{"formula": "W₃MoS₂Se₆", "sg": "Pm, #6", "xc": "GFN1-xTB (tight binding)", "cell volume per atom [A^3/atom]": 19}
{"formula": "Ag2CuSn", "sg": "P3m1", "case": "at 10 GPa", "xc": "r2SCAN", "cell volume per atom [A^3/atom]": 17}
{"formula": "MgZnSnGeO₆", "sg": "R3, #146", "case": "external pressure of 6 GPa", "xc": "PBEsol", "cell volume per atom [A^3/atom]": 10}
{"formula": "TaSbSe₅", "sg": "Cmcm, #63", "xc": "PBE", "cell volume per atom [A^3/atom]": 48}
{"formula": "In₄Se₃S", "sg": "P3m1, #156", "case": "(0001)-plane biaxial strain: +0.75%", "xc": "PET-MAD-S 1.6+D3(BJ) (machine-learned potential)", "cell volume per atom [A^3/atom]": 29}
{"formula": "Pb₅S₃Te₂", "sg": "R3̄m, #166", "case": "(0001)-plane biaxial strain: -0.8%", "xc": "MACE-MPA-0 (machine-learned potential)", "cell volume per atom [A^3/atom]": 30}
{"formula": "InGaAsSb", "sg": "R3m, #160", "xc": "LAK", "cell volume per atom [A^3/atom]": 30}
{"formula": "barium cadmium tantalate", "sg": "P3̄m1, #164", "xc": "SevenNet-0 (machine-learned potential)", "cell volume per atom [A^3/atom]": 15}
{"formula": "Li₂Fe₃TeO₈", "sg": "P6₃mc, #186", "case": "(0001)-plane biaxial strain: +2.25%", "xc": "r2SCAN", "cell volume per atom [A^3/atom]": 11}
{"formula": "rock-salt SrS", "sg": "Fm-3m", "case": "at 3 GPa", "xc": "PBEsol", "cell volume per atom [A^3/atom]": 25, "lab value": "SrS (Fm-3m) at ambient pressure: volume 27.26 Å³/atom (diffraction)"}
{"formula": "Li2TaNbO6", "sg": "C2", "xc": "PBEsol", "cell volume per atom [A^3/atom]": 12}
{"formula": "Ba2ZrSnO6", "sg": "P4/mmm", "case": "+1.2% biaxial strain in the (001) plane", "xc": "PBEsol", "cell volume per atom [A^3/atom]": 15}
{"formula": "Al2AsP", "sg": "P-4m2", "case": "-1% uniaxial strain along [110]", "xc": "r2SCAN", "cell volume per atom [A^3/atom]": 22}
{"formula": "Zr₂Hf₃N₅", "sg": "I4/mmm, #139", "xc": "PBEsol", "cell volume per atom [A^3/atom]": 12}
{"formula": "cristobalite-type boron arsenate", "sg": "I4̄, #82", "case": "(110)-plane biaxial strain: +2%", "xc": "PET-MAD-S 1.6+D3(BJ) (machine-learned potential)", "cell volume per atom [A^3/atom]": 12, "lab value": "unstrained BAsO4 (I-4): volume 11.26 Å³/atom (diffraction)"}
{"formula": "potassium germanium iodide", "sg": "R3m, #160", "xc": "LDA", "cell volume per atom [A^3/atom]": 38}